Computed values

formula, symmetry, case, theory, remark, calculated smallest valence-to-conduction band gap at the same k-point [eV], expt.
SnGeS₂Se₂, -, 2D sheet, DFT (r2SCAN), -, 0.692, -
SiO2, Pna21, -1.5% uniaxial strain along [001], GLLB-SC, -, 9.977, "unstrained SiO2 (P42/mnm): optical gap = 8.75 eV (single crystal, 290 K, optical absorption threshold)"
ordered MoSe₁.₇₅Te₀.₂₅, "Pm, #6", -, GFN1-xTB (tight binding), doubtful: it relaxed to a cell whose proportions differ from the given one's by over 8%, 1.076, -
Sr2HfPbO6, I4/m, on the lattice of Sr2HfRuO6, DFT (r2SCAN), -, 3.885, -
ordered Sc₀.₅Al₀.₅N, "P4/mmm, #123", under uniaxial strain of -1% in the [100] direction, GW (G0W0 from PBE), -, 1.655, -
ordered Ge₀.₇₅Si₀.₂₅, "R-3m, #166", +0.5% (0001) biaxial strain, HSEsol, -, 0.823, -
1T-tin diselenide, -, at a pressure of 1 GPa, PBE+D3(BJ), -, 0.727, "SnSe2 (CdI2 type, P-3m1) at ambient pressure: smallest direct gap = 1.62 eV (single crystal, 300 K, forbidden direct transitions, optical absorption edge)"
GaAlO₃ (gallium aluminum oxide), "Cm, #8", +1.5% (100) biaxial strain, HSE06@PBE, -, 5.042, "GaAlO3 (alloy, R-3c): band gap = 6.45 eV (film, XPS energy-loss onset)"
PbSrHf₂O₆ (lead strontium hafnium oxide), "Fm-3m, #225", -, DFT (PBEsol), -, 3.284, -
LiLaV₂O₇ (lithium lanthanum vanadium oxide), "I-4m2, #119", -, PBEsol+U, -, 0.981, -
SiC, P3m1, -3% biaxial strain in the (10-10) plane, hybrid DFT (HSE06), -, 3.782, "unstrained SiC (cubic, F-43m): smallest direct gap = 6.0 eV (300 K)"
orthorhombic perovskite rubidium niobate, -, -, PBE0@PBE, -, 5.485, -